When HfSnCl8 (P2) (-1.5% uniaxial strain along [100]) is calculated with PBE, the calculated band-gap energy is 2.27 eV.
Measurements on Si0.5Ge0.5 (alloy, amorphous) find an optical gap of 1.45 eV (film, hydrogenated a-Si,Ge:H, about 50 at.% Ge, glow discharge, Tauc plot). We ran GFN1-xTB (tight binding) on SiGe (Cm) ((010) plane strained biaxially by +1.6%, remaining dimensions unchanged) and found that its calculated band-gap energy is 0.32 eV.
When PbSnBr4 (R-3m) is calculated with PBEsol0, the calculated band-gap energy is 3.63 eV.
As measured, Ba2BiTaO6 (R-3) has a band gap of 3.2 eV (film, 40 nm, optical absorption). When Ba2BiTaO6 (R-3) (+0.8% biaxial strain in the (10-10) plane) is calculated with HSE06@PBE (remark: doubtful: the cells may differ in a second way, such as a distortion that only some of them made, so their differences needn't come from the stated change), the calculated band-gap energy is 3.57 eV.
When GaAl2B3N6 (P3m1) (+1.5% shear strain between [11-20] and [1-100]) is calculated with mBJ, the calculated band-gap energy is 4.54 eV.
We ran GW (G0W0@PBEsol) on Hf$_2$GeO$_6$ (Immm) and found that its calculated band-gap energy is 1.91 eV.
We ran r²SCAN on Cu$_6$SnSi (Pmm2) and found that its calculated band-gap energy is 0.00 eV.
We ran LDA on InVSe4 (P21/c) (no spin) and found that its calculated band-gap energy is 0.00 eV.